When a neutral vacancy on the O sublattice (V_O) in KYOS in #25 (supercell size: 32 atoms, reference: pure elements) is calculated with PBEsol, the formation energy is 6.08 eV.

We ran HSE06 on GeSi2N4 in Pm and found that its calculated widest gap near the Fermi level is 5.315 eV and its calculated gap between filled and empty levels is 5.315 eV.

We ran revTPSS on the (110) surface of NaSi2N3 in Cmc21 (9.5 Å film) (remark: doubtful: it includes the strain energy of another functional's geometry) and found that its surface energy is 1.44 J/m2.

We ran WC on AlTaN₂O in #9 and found that its calculated widest gap near the Fermi level is 3.008 eV and its calculated gap between filled and empty levels is 3.008 eV.

We ran revPBE on Hf2NbN3 in P-3m1 and found that its density of states within about 0.4 eV of the Fermi level is 0.335 states/eV per atom.

When a (0 1 0)-oriented FeSb₂ surface in #58 (9.6 Å thick film) is calculated with PBEsol (remark: doubtful), the density of states within about 0.2 eV of the Fermi level is 0.845 states/eV per atom.

We ran HSE06+D3(BJ) on In₂ScGaO₆ in #146 and found that its calculated widest gap near the Fermi level is 4.039 eV and its calculated gap between filled and empty levels is 4.039 eV.

We ran SevenNet-0 (machine-learned potential) on a neutral vacancy on the Te sublattice (V_Te) (site 2 of 3) in Mo₂SeTe₃ in #156 (supercell size: 24 atoms, reference: pure elements) (remark: doubtful: it includes the strain energy of another functional's geometry) and found that its formation energy is 1.98 eV.

When a neutral As-on-Al antisite (next to 4 As) in BAl3P2As2 in P3m1 (32-atom cell, from the pure elements) is calculated with PBEsol+D3(BJ) (remark: doubtful), the formation energy is 2.01 eV.

We ran SevenNet-l3i5 (machine-learned potential) on a (0 0 1)-oriented monoclinic GaAlO₃ surface (5.6 Å thick film) and found that its surface energy is 0.78 J/m2.

We ran revTPSS on a (112̄0)-oriented LiCoO₂ surface in #186 (5.7 Å thick film) and found that its electron affinity is 4.50 eV.

When LiGaS₂ in #122 is calculated with PET-MAD-S 1.6 (machine-learned potential), the volume is 20.0 Å³/atom. In the lab, LiGaS2 (Pna21) shows a volume of 19.90 Å³/atom (diffraction).

We ran rev-vdW-DF2 on a (101̄0)-oriented Sc₂InN₃ surface in #164 (5.6 Å thick film) (remark: doubtful: it includes the strain energy of another functional's geometry) and found that its surface energy is 2.95 J/m2.

We ran r2SCAN+D3(BJ) on In on the Ti site (In_Ti) in SnTiS₄ in #164 (1/4 substitution) (remark: doubtful) and found that its net spin moment of the cell is 0.219 μB and its largest spin moment on one atom is 0.024 μB.

We ran PBE+D3(BJ) on Al substituting for W in Mo2WS5Se in P3m1 (1 in 4) and found that its substitution energy is 2.79 eV.

When a (112̄0)-oriented In₂GaAl₂P₅ surface in #160 (8.0 Å thick film) is calculated with HSE06+D3(BJ), the electron affinity is 3.81 eV.

When a (0 1 0)-oriented ScCoSi surface in #62 (4.0 Å thick film) is calculated with PBE (remark: doubtful: it includes the strain energy of another functional's geometry), the surface energy is 2.09 J/m2.

We ran MACE-MPA-0 (machine-learned potential) on MgCdZn₂O₄ in #38 and found that its lowest optical phonon at the zone centre (negative if imaginary) is 47.52 cm⁻¹.

When a (112̄0)-oriented δ-WN surface in #187 (14.2 Å thick film) is calculated with LDA, the density of states within about 0.2 eV of the Fermi level is 0.501 states/eV per atom.

We ran r2SCAN on ScGaN₂ in #156 and found that its calculated widest gap near the Fermi level is 2.559 eV and its calculated gap between filled and empty levels is 2.559 eV.

We ran PBE on Pt₅Au₃ in #139 and found that its volume is 16.4 Å³/atom.

When Zr substituting for Ti (site 1 of 2) in TiWN in Cm (16.7% Zr) is calculated with revTPSS, the density of states within about 0.4 eV of the Fermi level is 0.399 states/eV per atom.

We ran optB88-vdW on neutral antisite S on the Ta sublattice (S_Ta) in a sheet of TaS₂ (36 atoms per supercell) and found that its work function is 5.32 eV.

When SeS2 in C2 is calculated with revPBE+D3(BJ) (remark: doubtful: it relaxed to a cell whose proportions differ from the given one's by over 8%), the shear modulus (Hill average) is 18.11 GPa, the Young's modulus (Hill average) is 43.93 GPa, the energy of mixing from Se and S in the P3221 structure is 26.74 meV/atom and the Poisson's ratio (Hill average) is 0.213.

When a neutral Te vacancy (next to 2 Bi and 1 Sb) in a sheet of BiSbSeTe2 (20-atom cell) is calculated with r2SCAN (remark: doubtful), the ionization energy is 5.03 eV.

We ran HSE03 on P on the S site (P_S) (next to 1 Sn and 2 Zr) in a sheet of ZrSn₂S₆ (P doping level: 8.33%) and found that its ionization energy is 6.62 eV.

When a (1 1 0)-oriented MnZn surface in #221 (4.2 Å thick film) is calculated with LDA, the density of states within about 0.2 eV of the Fermi level is 1.477 states/eV per atom, the spin polarisation near the Fermi level is -68.63 % and the largest spin moment on one atom is 3.002 μB.

We ran LDA on neutral H in an interstitial position (Hᵢ) in W₂SSeTe₂ in #156 (supercell size: 24 atoms, reference: pure elements) (remark: doubtful: it includes the strain energy of another functional's geometry) and found that its formation energy is 0.57 eV.

We ran PBE+D3 on InGaAl₂SiO₈ in #8 and found that its volume is 10.6 Å³/atom.

When a 2D form of TiSeTe in #156 (3-layer stack) is calculated with PBE+D3(BJ), the density of states within about 0.2 eV of the Fermi level is 0.423 states/eV per atom.

When TiMoCN in #156 is calculated with r2SCAN, the density of states within about 0.4 eV of the Fermi level is 0.652 states/eV per atom.

We ran PBEsol on Hg on the Ga site (Hg_Ga) in chalcopyrite CuGaS₂ in #122 (Hg doping level: 25%) and found that its calculated widest gap near the Fermi level is 0.579 eV and its calculated gap between filled and empty levels is 0.000 eV. In experiments on undoped CuGaS2 (chalcopyrite, I-42d), the band gap is 2.5 eV (298 K, direct).